- CaMg(TeO$_3$)$_2$ (P3m1): DFT-PBE net magnetic moment μ 0.00 μ_B/atom
- HgPt(CN)$_2$ (Amm2): r2SCAN+rVV10 calculated electronic band gap 1.99 eV
- FeO (C2/c): a study of an altermagnet's splitting in HSE06 (with r2SCAN+U's k-mesh correction) mean AM spin splitting at the HSE06 level 0.035 eV
- AuPS$_4$ (C2/m): DFT (r2SCAN) theoretical density 3.15 g/cm3, energy above the lowest-energy combination of other phases 13 meV per atom, cohesive energy E$_c$ 3.31 eV atom⁻¹
- CsTiCl4 (P4/mmm): r2SCAN linear response, Monte Carlo Néel point calculated by the linear-response method 61 K
- Ba$_4$CaCdBi$_4$ (I222): DFT-PBEsol V/N 39.9 A^3/atom
- NiScAsO$_6$ (P312), compare: mixture: RPBE volume calculated with the RPBE functional 10.64 A^3/atom, RPBE formation energy -1.501 eV atom⁻¹
- CdPt(BO3)2 (R-3): r2SCAN+rVV10 theoretical density 6.93 g/cm3, energy above the lowest-energy combination of other phases 3 meV per atom, cohesive energy E$_c$ 5.53 eV atom⁻¹
- Ca2Fe2O5 (Pmc21): r2SCAN+U+rVV10 maximum magnetic moment on an individual atom 3.83 Bohr magnetons, magnetization 0.00 T, energy gain of the FM state over the most stable alternative spin configuration -226.8 meV per magnetic atom; vs experiment: Ca2Fe2O5 (Pnma): ordered moment = 4.5 μB (for Fe, 4.2 K)
- Ba$_2$YGaTe$_5$ (Cmc2$_1$): hybrid DFT (HSE06) calculated direct gap E$_g$^dir 1.08 eV; vs experiment: band gap = 1.08 eV (powder, diffuse reflectance)
- Nb$_5$Ge$_3$ (I4/mcm): DFT (r2SCAN) V/N 16.7 A^3/atom
- Ir$_5$In$_{12}$ (P4/mmm): DFT (r2SCAN) V/N 22.2 A^3/atom
- H$_6$Si$_5$O$_7$ (C2): DFT-PBE V/N 20.5 A^3/atom
- orthorhombic BaI$_2$: PBEsol's bands and phonons, by Fröhlich's formula Fröhlich coupling constant α of the more strongly coupled carrier 8.0
- CsMnO$_2$ (I$\bar{4}$2d): DFT (r2SCAN) maximum magnetic moment on an individual atom 3.23 Bohr magnetons, magnetization 0.62 T, absolute DOS spin polarization at E$_F$ 100 %, energy gain of the FM state over the most stable alternative spin configuration 45 meV per magnetic atom
- ε-FeO(OH), transition: Néel: r2SCAN+U fit to orders, Monte Carlo Néel temperature from energy mapping 490 K; vs experiment: FeO(OH) (goethite, α, orthorhombic): Néel temperature = 393 K
- Rb5S2Cl (Pnma): hybrid DFT (HSE06) calculated direct gap E$_g$^dir 2.47 eV
- K$_2$MnBr$_6$ (Fm$\bar{3}$m): r2SCAN+U V/N 30.5 A^3/atom
- KBeF3 (P212121): DFT-PBE theoretical density 2.22 g/cm3, energy above the lowest-energy combination of other phases -12 meV per atom, cohesive energy E$_c$ 4.76 eV atom⁻¹
- La$_2$Ir$_2$Zn (C2/c): DFT (r2SCAN) V/N 22.2 A^3/atom
- Na$_2$CdS$_2$ (P4$_2$/nmc): DFT (r2SCAN) V/N 23.9 A^3/atom
- Ba2LaTaO6 (I4/m): DD-r2SCANH with spin-orbit coupling calculated electronic band gap 6.02 eV
- ThTc2O6 (P-31m): DFT (r2SCAN) theoretical density 7.31 g/cm3, cohesive energy E$_c$ 6.39 eV atom⁻¹
- GaZr$_4$Se$_4$S$_4$ (F$\bar{4}$3m): DFT-PBE theoretical density 4.60 g/cm3, energy above the lowest-energy combination of other phases 63 meV per atom, cohesive energy E$_c$ 5.17 eV atom⁻¹, total DOS at the Fermi energy 0.60 per eV per atom